When InLiSe2 [Pna21] is calculated with HSE06, the computed bandgap energy is 2.66 eV. Experiment gives it a band gap of 2.86 eV (orthorhombic, direct).

We ran r2SCAN+D4 on LiAlSi2O6 [C222] and found that its mean atomic volume is 13.1 Å3/atom. In the lab, LiAlSi2O6 (C2/c) shows a volume of 9.73 Å³/atom (293 K, diffraction).

When BaKAs [P63/mmc] is calculated with r2SCAN+rVV10, the energy above the convex hull of competing phases is -55 meV per atom.

We ran r2SCAN on Rb2O [Cmcm] and found that its magnetic moment is 0.00 μB/atom.

When (C2HN3Cl2)(Cl2) [P-1] is calculated with r2SCAN+D4, the lowest zone-center optical phonon frequency is 33 cm-1 and the highest Γ-point phonon frequency without LO–TO splitting is 3503 cm-1.

When t-FeLiO2 [Pna21] is calculated with HSE06, the enthalpy of formation is -1.95 eV atom⁻¹. Experiment gives FeLiO2 (alloy, Fm-3m) a formation enthalpy of -750.7 kJ/mol (solution calorimetry).

When Be2ZnMg2Se5 [C2] is calculated with r2SCANh, the enthalpy of formation is -1.13 eV atom⁻¹.

When MoMnCl6 [P1] is calculated with r2SCAN+U, the enthalpy of formation is -1.28 eV atom⁻¹.

We ran r2SCAN+U on VMnCs2F6 [Pmma] and found that its maximum local moment m_max is 4.23 Bohr magnetons, its magnetization is 0.00 T and its min(E_non-FM) − EFM is -68 meV per magnetic atom.

When Ti2NaCl6 [Fdd2] is calculated with PBE, the enthalpy of formation is -1.63 eV atom⁻¹.

When Cr2BaTe4 [C2/m] is calculated with r2SCAN, the enthalpy of formation is -0.87 eV atom⁻¹.

We ran r2SCAN on NiMgY [Cmcm] and found that its G is 29 GPa and its modulus of elasticity is 75 GPa.

We ran r2SCAN on PdBF5 [P4/n] and found that its mean atomic volume is 12.5 Å3/atom.

We ran r2SCAN on EuB2O3F2 [Pnc2] and found that its enthalpy of formation is -3.11 eV atom⁻¹.

We ran r2SCAN on Fe5Ge2Te2 [P-3m1] and found that its calculated density is 7.10 g cm⁻³, its energy above the convex hull of competing phases is 60 meV per atom, its cohesive energy is 3.99 eV atom⁻¹ and its DOS(EF) is 0.40 per eV per atom.

When CoAsS [Pca21] is calculated with r2SCAN, the mean atomic volume is 14.3 Å3/atom. Experiment gives CoAsS (Pca21) a volume of 14.49 Å³/atom (diffraction).